{"formula": "SiW2", "sg": "#140", "xc": "r²SCAN-L", "cell volume per atom [Å³ per atom]": 14.5}
{"formula": "AlMo", "sg": "#129", "xc": "OFR2", "cell volume per atom [Å³ per atom]": 15.1}
{"formula": "AgCuO2", "sg": "Pmmm", "xc": "MACE-MPA-0 (machine-learned potential)", "cell volume per atom [Å³ per atom]": 13.3, "measured": "AgCuO2 (R-3m): volume 12.39 Å³/atom (diffraction)"}
{"formula": "LiSe2Zr", "sg": "#164", "xc": "r2SCAN", "cell volume per atom [Å³ per atom]": 20.2}